First-principles data

Formula; Symmetry; System; Method; Remark; top zone-centre optical mode [cm-1]; observed
PbTe; P63/mmc, No. 194; biaxially strained by +2.4% in the (11-20) plane; MACE-MPA-0 (machine-learned potential); without LO-TO splitting; 98; unstrained PbTe (rocksalt, Fm-3m): highest zone-centre phonon = 31.46 cm⁻¹ (296 K, inelastic neutron scattering)
BrCl2Cu2HgI; P1, No. 1; biaxially strained by -0.8% in the (001) plane; r2SCAN meta-GGA; without LO-TO splitting; 238; -
InIrS; Pmn21, No. 31; -; DFT (PBEsol); without LO-TO splitting; 413; -
SSc3Se; P2/m, No. 10; -; SevenNet-0 (machine-learned potential); without LO-TO splitting; 251; -
Ge2Ru2Y; I4/mmm, No. 139; -; MACE-MPA-0 (machine-learned potential); without LO-TO splitting; 268; -
Cl5Cs4Tl; I4, No. 79; under uniaxial strain of -1.2% in the [100] direction; r2SCAN meta-GGA; without LO-TO splitting; 127; -
Se; C2/m, No. 12; P = 3 GPa; r2SCAN+D3(BJ); without LO-TO splitting; 388; Se (trigonal, P3121) at ambient pressure: highest zone-centre phonon = 237 cm⁻¹ (A1 Raman)
HgTe5Zn4; I-4m2, No. 119; P = 6 GPa; Stillinger-Weber (force field); without LO-TO splitting; 299; -
Fr2Tl3InCl6; Amm2; -; r2SCAN meta-GGA; without LO-TO splitting; 161; -
AsLi2O4Tl; I-42m, No. 121; -; SevenNet-0 (machine-learned potential); without LO-TO splitting; 721; -
K3Rb3S2Se3Te; R3, No. 146; under uniaxial strain of -0.75% in the [1-100] direction; DFT (PBEsol); without LO-TO splitting; 358; -
2H-S2Sn; P-3m1, No. 164; shear strain of +0.75% between the [1-100] and [0001] directions; r2SCAN+D3(BJ); without LO-TO splitting; 345; unstrained S2Sn (P-3m1): highest zone-centre phonon = 339 cm⁻¹ (single crystal, room-temperature far-infrared reflectivity)